Computed values

Q: What does DFT (PBEsol) give for hafnium indium carbide MAX phase?
A: The ratio of the highest to the lowest resistivity by direction is 4.93, the phonon-limited resistivity at 300 K along the best direction is 8.99 μΩ cm, the resistivity at 300 K of a square wire 8 nm wide is 18.7 μΩ cm, the Drude lifetime of the electrons at 300 K is 24.2 fs, the plasma energy in PBEsol is 4.06 eV and the phonon-limited resistivity at 77 K by Ziman's formula is 1.90 μΩ cm.

Q: What does r2SCAN+rVV10 give for Tl2CdSnTe4 in I-42m (remark: without LO-TO splitting)?
A: The top optical phonon is 191 cm-1.

Task: estimate the r2SCAN+rVV10 result for elpasolite caesium lithium yttrium chloride in Fm-3m.
Answer: bulk modulus 26 GPa

Q: What does r2SCAN meta-GGA give for antifluorite Li2Te in Fm-3m?
A: The energy of formation is -1.20 eV/atom.
Experiment gives Li2Te (Fm-3m) a formation enthalpy of -85 kcal/mol (298 K).

Q: What does r2SCAN+rVV10 give for Sr2SbBr in R-3m?
A: The lowest optical vibration at Γ is 63 cm⁻¹ and the highest vibration at Γ, with the longitudinal shift is 175 cm⁻¹.

Task: estimate the r2SCAN meta-GGA result for reidite (ZrSiO4) in I41/a.
Answer: volume 9.9 Å³/atom
When ZrSiO4 (I41/a) is measured, the volume is 10.09 Å³/atom (diffraction).

Q: What does r2SCAN meta-GGA give for Tl3AlF6 (thallium hexafluoroaluminate) in Fm-3m?
A: The energy of formation is -2.71 eV/atom.

Task: estimate the r2SCAN meta-GGA result for Hf2AuH2 in I4/mmm.
Answer: energy of formation -0.50 eV/atom

Q: What does HSE06 hybrid DFT give for RbPbI3 (rubidium triiodoplumbate) in Cmcm?
A: The calculated least direct gap is 3.10 eV.

Q: What does HSE06 hybrid DFT give for Cs2KYI6 in Fm-3m?
A: The calculated least direct gap is 4.30 eV.

Q: What does HSE06 hybrid DFT give for Cu2MgSnS4 (copper magnesium tin sulfide) in Pmn21?
A: The calculated band gap is 1.54 eV.
Measurements on Cu2MgSnS4 (I-42m) find a band gap of 1.6 eV.

Q: What does r2SCAN meta-GGA give for Hf2TlC MAX phase?
A: The volume is 17.8 Å³/atom.